Computed values

GGA-PBEsol run on Cs₂CrF₄ (No. 139) (remark: not the ground state; doubtful) finished: hole eff. mass (directional harmonic avg.) = 2.997 mₑ
DD-r²SCANH run on yavapaiite-type SrGeP₂O₈ (No. 12), -1.2% biaxial strain in the (001) plane finished: strong-absorption onset (α = 10 μm⁻¹) = 9.912 eV, reflectance (589 nm) = 4.924 %, refractive index at a wavelength of 589 nm = 1.570, absorption index k at 589 nm = 0.000, refractive index at a wavelength of 193 nm = 1.651, absorption index k at 193 nm = 0.000
GGA-PBEsol run on La₂Se₂HF (No. 187) finished: minimum optical phonon frequency ω_min at the Γ point (imaginary modes negative) = 87.36 cm^-1, ⟨ε∞⟩ = 7.424, orientationally averaged refractive index in the long-wavelength limit = 2.725
M06-SX run on Cd₂Zn₄Se₃S₃ (No. 1) finished: calculated direct band gap = 2.446 eV
MACE-MPA-0 (machine-learned potential) run on YbAg2P2 (P-3m1) finished: cell volume per atom = 20.1 A^3/atom
GGA-PBEsol run on TaMoW2Co8 (P3m1) (remark: doubtful: the average over energy may be far from the value at the Fermi level itself, and can even change the other way) finished: mean density of states in a window of roughly ±0.4 eV centred on EF = 1.468 states/eV per atom
optB86b-vdW run on Ta₃WTi₂C₆ (No. 164) finished: mean density of states in a window of roughly ±0.4 eV centred on EF = 0.335 states/eV per atom
r²SCAN run on NaScTe₂ (No. 194) finished: calculated direct band gap = 1.534 eV
GGA-PBEsol run on TaMo₂Si₂C₅ (No. 156) finished: mean density of states in a window of roughly ±0.2 eV centred on EF = 0.564 states/eV per atom
PET-MAD-S 1.6 (machine-learned potential) run on Al₃PBi₂ (No. 123) finished: ΔEf = 0.28 eV per atom
HSE run on HfNi₅As (No. 123) finished: mean density of states in a window of roughly ±0.2 eV centred on EF = 0.298 states/eV per atom
GGA-PBEsol run on Ga3In3P2Sb4 (Cm), +1.5% biaxial strain in the (001) plane finished: cell volume per atom = 29.0 A^3/atom
r²SCAN run on MoPd₇ (No. 139) finished: cell volume per atom = 14.9 A^3/atom
GGA-PBEsol run on Sr₃NbN₃ (No. 63) finished: calculated bandgap energy = 0.70 eV
PET-OMat-S (machine-learned potential) run on AlMo₃ (No. 225) finished: VRH shear modulus G = 54.72 GPa, modulus of elasticity (Hill average) = 151.2 GPa, elastic tensor component C11 = 249.7 GPa, elastic tensor component C12 = 195.3 GPa, elastic tensor component C44 = 87.14 GPa, polycrystalline Poisson's ratio ν (Hill average) = 0.382
r²SCAN run on NiGaSi₂O₆ (No. 146), R3 order with 46% unlike pairs finished: lattice constant a = 4.723 angstrom, length of lattice vector c = 14.45 angstrom, ρ = 5.010 g/cm³, nearest-neighbor distance averaged over all atoms = 1.810 angstrom
LAK run on AsInS₂ (No. 160) finished: cell volume per atom = 25.4 A^3/atom
GGA-PBEsol run on WTi₄C₅ (No. 160) finished: mean density of states in a window of roughly ±0.2 eV centred on EF = 0.097 states/eV per atom
PBEsol+SOC run on KGdO₂ (No. 166) finished: magnetization M = 1.74 μ_B/atom
GGA-PBEsol run on TaNb₂VO₁₀ (No. 8) finished: calculated direct band gap = 1.210 eV
r²SCAN run on CdH₁₂TeO₉ (No. 146) finished: cell volume per atom = 9.5 A^3/atom
r²SCAN run on BaTiP₂ (No. 129) finished: cell volume per atom = 25.6 A^3/atom
r²SCAN run on Y2Au3Si (Pmm2), +0.5% biaxial strain in the (100) plane finished: lattice constant a = 3.571 angstrom, unit-cell edge length b = 4.405 angstrom, length of lattice vector c = 8.032 angstrom, ρ = 10.47 g/cm³, nearest-neighbor distance averaged over all atoms = 2.727 angstrom, d_min(Au–first shell) = 2.487 angstrom
PET-OMAD-S+D3(BJ) (machine-learned potential) run on Be₂Zn₃S₅ (No. 160), +2.4% uniaxial strain along [0001] finished: elastic strain energy = 4.457 meV per atom, uniaxial tensile stress (negative in compression) = 3.604 GPa
r²SCAN run on ordered In₀.₅Al₀.₅P₀.₇₅Sb₀.₂₅ (No. 8) finished: bulk modulus B0 = 69 GPa
HSE06+D3(BJ) run on C29H23OP (Cc), at 0.5 GPa (remark: doubtful: the cell isn't fully relaxed) finished: minimum optical phonon frequency ω_min at the Γ point (imaginary modes negative) = 34.14 cm^-1
BEEF-vdW run on Ta₂Ge₃ (No. 12) finished: mean density of states in a window of roughly ±0.2 eV centred on EF = 0.294 states/eV per atom
rVV10 run on BaPbAsCl (No. 25) (remark: doubtful) finished: average Fermi velocity = 4.153 10⁵ m/s
GGA-PBEsol run on NbSiC₂ (No. 160) finished: ΔEf = 0.12 eV per atom
SevenNet-l3i5 (machine-learned potential) run on AgMnTe2 (R3m) (remark: not the ground state) finished: ΔEf = -0.11 eV per atom
PET-OMat-S (machine-learned potential) run on beta-BiNbO₄, +1% biaxial strain in the (010) plane finished: cell volume per atom = 14.4 A^3/atom; vs observed: unstrained BiNbO4 (P-1): volume 13.55 Å³/atom (diffraction)
HSE run on TlLaIn₂Cl₆ (No. 146) finished: conduction-band effective mass = 1.10 mₑ